Simulation summary

When Sr(N3)2 (I4/mcm) is calculated with hybrid DFT (HSE06), the computed lowest direct bandgap is 4.21 eV.
When Li3SbS4 (Pmn21) is calculated with r2SCANh, the total magnetic moment per atom is 0.00 μ_B/atom.
We ran r2SCAN+U on rhombohedral Fe$_4$V$_3$O$_{13}$ (R3m, No. 160) and found that its largest atom-resolved magnetic moment is 3.77 Bohr magnetons and its saturation magnetisation μ_0M_s is 0.04 T.
When orthorhombic RbPaS$_3$ (Pnma, No. 62) is calculated with DFT (r2SCAN), the total magnetic moment per atom is 0.00 μ_B/atom.
We ran r2SCAN+rVV10 on orthorhombic Tl$_2$BrCl (Amm2, No. 38) and found that its computed lowest direct bandgap is 2.47 eV.
When rhombohedral RbHoSe$_2$ (R-3m, No. 166) is calculated with r2SCAN+rVV10, the formation energy per atom is -2.03 eV per atom.
We ran DFT (r2SCAN) on cubic LiAgTe (F-43m, No. 216) and found that its formation energy per atom is -0.64 eV per atom.
When orthorhombic Er$_3$Ni$_2$Al$_2$Si$_2$ (Amm2, No. 38) is calculated with DFT-PBEsol (remark: 4f moments left out), the total magnetic moment per atom is 0.00 μ_B/atom.
We ran DFT-PBE on vacancy-ordered double perovskite Cs2WCl6 (Fm-3m) and found that its total magnetic moment per atom is 0.22 μ_B/atom.
We ran DFT-PBE on NiAs-type IrSn and found that its volume is 19.9 Å³ per atom. When it is measured, the volume is 19.05 Å³/atom (diffraction).
When rhombohedral strontium arsenate (R-3m, No. 166) is calculated with DFT-PBE, the formation energy per atom is -2.27 eV per atom. When Sr3(AsO4)2 (R-3m) is measured, the formation enthalpy is -3317.1 kJ/mol (298 K).
When rhombohedral K$_2$Mn$_3$F$_{12}$ (R-3m, No. 166) is calculated with r2SCAN+U, the formation energy per atom is -2.83 eV per atom.